Simulation summary

Si<sub>2</sub>N<sub>2</sub>O (space group Cmc2<sub>1</sub>), (010) face, 11.0 Å film
functional: HSE06@PBE
calculated smallest direct gap: 4.763 eV

CuPt-ordered Ga<sub>2</sub>PAs, (11-20) face, 7.8 Å film
functional: r²SCAN
calculated smallest direct gap: 1.958 eV
expt.: GaP0.5As0.5 (alloy, F-43m): smallest direct gap 2.04 eV (polycrystal, 1e+17 carriers per cm³, 300 K, electroreflectance)

B<sub>2</sub>NP (space group R3m), (11-20) face, 8.7 Å film
functional: GGA-PBE
calculated smallest direct gap: 0.975 eV

byströmite (MgSb<sub>2</sub>O<sub>6</sub>), (100) face, 4.7 Å film
functional: PBE0@PBE
calculated smallest direct gap: 4.222 eV
expt.: bulk MgSb2O6 (P42/mnm): band gap 4.05 eV (powder, UV-vis diffuse reflectance)

α-LiFeO2-type InLiO<sub>2</sub>, (001) face, 9.5 Å film
functional: HSE06@PBE
calculated smallest direct gap: 3.061 eV

ZnGaInO<sub>4</sub> (space group R3m)
functional: GGA-PBEsol
calculated smallest direct gap: 1.149 eV
expt.: ZnGaInO4 (R-3m): band gap 3.5 eV (single crystal)

Mo2SSe3 (space group P2/m)
functional: HSE06@PBE
calculated smallest direct gap: 1.669 eV

KSbSe2 (space group P2/c), (001) surface, 6.3 Å film
functional: HSE06@PBE
calculated smallest direct gap: 1.703 eV

ZnMg<sub>3</sub>Se<sub>4</sub> (space group R-3m), (11-20) face, 7.6 Å film
functional: GGA-PBEsol
calculated smallest direct gap: 1.245 eV

HfO<sub>2</sub>, (001) film, about 10 Å thick
functional: LDA
calculated smallest direct gap: 3.564 eV

zinc-blende ZnS (space group F-43m), (110) surface, 9.6 Å film
functional: HSE06@PBE
calculated smallest direct gap: 3.443 eV
expt.: bulk ZnS (β, F-43m): band gap 3.66 eV

theta-Al2O3 (space group C2/m), (100) surface, 11.5 Å film
functional: GGA-PBEsol
calculated smallest direct gap: 4.448 eV
expt.: bulk Al2O3 (α, R-3c): band gap 8.8 eV (300 K)

β-Sn<sub>3</sub>N<sub>4</sub> (space group P6<sub>3</sub>/m), (0001) face, 8.6 Å film
functional: GGA-PBEsol
remark: doubtful: the gap is so narrow that the bands may be crossed or inverted
calculated smallest direct gap: 0.059 eV
expt.: bulk Sn3N4 (Fd-3m): band gap 1.6 eV (powder, soft X-ray absorption and emission spectroscopy)

W3S5Se (space group Cm)
functional: r2SCAN+D3(BJ)
calculated smallest direct gap: 1.914 eV

SnPbSTe (space group R3m), (11-20) face, 8.8 Å film
functional: HSE
calculated smallest direct gap: 1.596 eV

TaNO (space group C2/m), (001) face, 12.8 Å film
functional: GGA-PBE
calculated smallest direct gap: 1.801 eV
expt.: bulk TaNO (C2/m): smallest direct gap 2.59 eV (powder, optical)